Calculated properties

According to PBE+U, orthorhombic Sr6VMn3O14 in Amm2 has a net magnetization of 0.1 μ_B/atom.

According to PBE, tetragonal Zn4GeSiO8 in I-4 has an effective mass of electrons of 0.29 m₀.

According to GFN1-xTB (tight binding), rhombohedral Sn2GeSi in R3m (-3% [0001] uniaxial strain, lateral dimensions fixed) has a strain energy Es of 7.708 meV/atom and a σ (uniaxial, tension positive) of -2.864 GPa.

According to revPBE+U, NaSr2LaTi4O12 in P-42m (+0.8% biaxial strain in the (001) plane) has an average volume per atom of 12 A^3/atom.

According to PBEsol, TiPtSi2 in Pmmm has an average volume per atom of 14 A^3/atom.

According to PBE, Ga5AlP6 in P3m1 (+0.5% uniaxial strain along [1-100]) has an effective mass of electrons of 0.17 m₀.

At the LDA level, hexagonal Mn2SeTe in P-6m2 shows a minimum optical phonon frequency ω_min at the Γ point (imaginary modes negative) of 104.4 cm^-1.

At the PBE level, orthorhombic Fe2MnPd2Ni3 in Pmm2 (remark: not the ground state) shows a net magnetization of 1.5 μ_B/atom.

According to PBE, hcp Y in P63/mmc (at 3 GPa) has a D(E) averaged from about 0.2 eV below to about 0.2 eV above EF of 1.930 states/eV per atom.

At the r2SCAN level, orthorhombic Nb2CSi in Pmmn (pressure: 8 GPa) shows a calculated electronic band gap of 0.0 eV.

According to vdW-DF-cx, hexagonal W3HfS8 in P-6m2 has an average volume per atom of 19 A^3/atom.

At the PBEsol level, tetragonal C3Si in P-4m2 ((001)-plane biaxial strain: +2%, cell clamped out of plane) shows a minimum optical phonon frequency ω_min at the Γ point (imaginary modes negative) of 468.3 cm^-1 and an average ε∞ of 7.220.

According to r2SCAN, orthorhombic BeSnCTe in I212121 has an average volume per atom of 19 A^3/atom.

At the PBE+U level, MnZn3P2O9 in C2/m shows a lattice constant a of 10.24 Å, a cell length b of 8.304 Å, a cell parameter along the c axis of 9.802 Å and an angle between the a and c axes of the conventional cell of 121.4 °.

At the HSEsol level, orthorhombic Ba3ZrTi2O9 in Pmm2 shows a calculated Eg (direct) of 3.939 eV.

According to PBEsol, rhombohedral LaNi3 in R-3m (+2% [1-100] uniaxial strain, lateral dimensions fixed) has a strain energy Es of 3.256 meV/atom and a σ (uniaxial, tension positive) of 3.607 GPa.

According to PBEsol, hexagonal MnZn3 in P63/mmc (uniaxially strained by +1% along [1-100]) has a D(E) averaged from about 0.2 eV below to about 0.2 eV above EF of 0.425 states/eV per atom, a spin polarisation near the Fermi level of -19.34 %, a maximum local spin moment of 3.020 μ_B, a strain energy Es of 0.460 meV/atom and a σ (uniaxial, tension positive) of 1.077 GPa. When unstrained MnZn3 (α) is measured, the ordered moment is 2.5 μB (for Mn, neutron diffraction).

According to LDA (VWN), PtGe in F-43m has a D(E) averaged from about 0.2 eV below to about 0.2 eV above EF of 0.426 states/eV per atom and an avg. Fermi velocity vF of 9.350 10⁵ m/s.

According to PBE, orthorhombic Ni3Zn3Sn2 in Pmm2 (uniaxially strained by -1% along [001]) has an average volume per atom of 15 A^3/atom.

According to PBE, cubic indium bismuthide in F-43m (-2.4% biaxial strain parallel to (110)) has a calculated electronic band gap of 0.0 eV.

At the PBE level, TaMoRhCo in Pmmm (at 7.5 GPa) shows a lattice constant a of 3.832 Å, a cell length b of 3.876 Å, a cell parameter along the c axis of 3.788 Å, a mass per unit volume of 12.95 g/cc, a ⟨dNN⟩ of 2.694 Å and a mean distance between the molybdenum site and the 12 closest atoms of 2.710 Å.

At the r2SCAN level, TaVC2 in P4/mmm shows a Debye temperature from elastic constants of 701.5 K.

According to rigid-ion Morse (force field), stishovite (silica) (pressure: 2.5 GPa) has an average volume per atom of 8 A^3/atom. In the lab, SiO2 (P42/mnm) at ambient pressure shows a volume of 7.77 Å³/atom (diffraction).

According to PET-OMAD-S (machine-learned potential), B3 zirconium carbide has an average volume per atom of 16 A^3/atom. Measurements on ZrC (Fm-3m) find a volume of 12.98 Å³/atom (298 K, diffraction).